Computed values

formula  symmetry  case  measured  functional  remark  volume [Å³ per atom]
alpha-Fe2O3  R-3c  +3% biaxial strain in the (0001) plane  unstrained Fe2O3 (R-3c): volume 10.09 Å³/atom (diffraction)  MACE-MPA-0 (machine-learned potential)  -  11.2
PtCoFe6  R-3m  -  -  PET-OMat-S (machine-learned potential)  -  12.3
trigonal Ge3Si2C  P3m1, trigonal  biaxial ε∥ = -1%, (0001) plane  -  DFT (PBE)  -  18.6
tetragonal magnesium acetylide  I4/mmm, tetragonal  -  -  PET-MAD-S 1.6 (machine-learned potential)  -  12.4
MgZn2O3  Cm  -  -  RPBE  -  12.8
cubic TiMoSi  F-43m, cubic  -  -  WC  -  17.3
rhombohedral LaNdH6  R-3m, rhombohedral  biaxial ε∥ = -0.75%, (0001) plane  -  PET-OMat-S (machine-learned potential)  -  10.3
fcc nickel  -  -  volume 10.94 Å³/atom (diffraction)  DFT (PBEsol)  -  10.4
Li2NbSbO6  R3  R3 order with 100% unlike pairs  -  DFT-LDA  -  10.1
Mg4NAsCl2  I-4m2  -  -  AM05  -  18.1
Hf2Nb2Mo2C5  Cm  +0.8% biaxial strain in the (001) plane  -  DFT (PBEsol)  -  12.1
InAlSb2  F-43m  -  -  MACE-MPA-0+D3(BJ) (machine-learned potential)  -  31.6
GaAl3N4  P1  Cm order with 42% unlike pairs  -  DFT (r2SCAN)  -  10.6
orthorhombic ordered Hf0.75Ti0.25O2  Immm, orthorhombic  -1.5% [100] uniaxial strain  -  PET-OMat-S (machine-learned potential)  -  12.1
nitratine (sodium nitrate)  -  biaxial ε∥ = +1.5%, (0001) plane  unstrained NaNO3 (R-3c): volume 12.48 Å³/atom (293 K, diffraction)  DFT (PBEsol)  -  12.6
rhombohedral Si5Sn  R32, rhombohedral  -  -  PW91  -  18.1
tetragonal ScCd4  I4/m, tetragonal  -  -  DFT-LDA  -  19.6
trigonal B3As2Sb  P3m1, trigonal  -1.6% [0001] uniaxial strain  -  DFT (PBEsol)  -  14.9
WSnS4  P3m1  -  -  r2SCAN+rVV10  -  20.7
orthorhombic TiTaSiGe  Pmmm, orthorhombic  biaxial ε∥ = -3%, (001) plane  -  PET-OMat-S (machine-learned potential)  -  15.6
Cd3HgZn2Se6  P3m1  +0.75% biaxial strain in the (0001) plane  -  PET-MAD-S 1.6+D3(BJ) (machine-learned potential)  -  26.7
rhombohedral Mo2CoPdSi2  R-3m, rhombohedral  -  -  DFT-LDA  -  15.2
rhombohedral InGaNAs  R3m, rhombohedral  at p = 4 GPa  -  MACE-MPA-0 (machine-learned potential)  -  18.6
trigonal AlB2N3  P3m1, trigonal  -  -  rev-vdW-DF2  -  8.8
HgCdSe2  P3m1  -  -  Stillinger-Weber (force field)  -  27.9
B2 AuCd  Pm-3m  -0.5% biaxial strain in the (110) plane  unstrained AuCd (Pm-3m): volume 18.30 Å³/atom (diffraction)  DFT-LDA  -  17.6
tetragonal Hf4SnGeSi2O16  P-4m2, tetragonal  -1.6% [001] uniaxial strain  -  MACE-MPA-0 (machine-learned potential)  -  11.8
Ga2AlBN4  P3m1  at 8 GPa  -  DFT (PBEsol)  -  9.5
hexagonal HfV4C3  P6_3/mmc, hexagonal  +1% [0001] uniaxial strain  -  GFN1-xTB (tight binding)  doubtful: it relaxed to a cell whose proportions differ from the given one's by over 8%  10.8
cubic HfOs  Pm-3m, cubic  -  volume 16.99 Å³/atom (diffraction)  SevenNet-0 (machine-learned potential)  -  17.3
monoclinic dicalcium silicate  P2_1/c, monoclinic  -4.5% [100] uniaxial strain  unstrained Ca2SiO4 (P21/c): volume 12.37 Å³/atom (diffraction)  rigid-ion Morse (force field)  -  13.6
cubic zirconium ditelluride  Pa-3, cubic  -  -  rVV10  -  31.3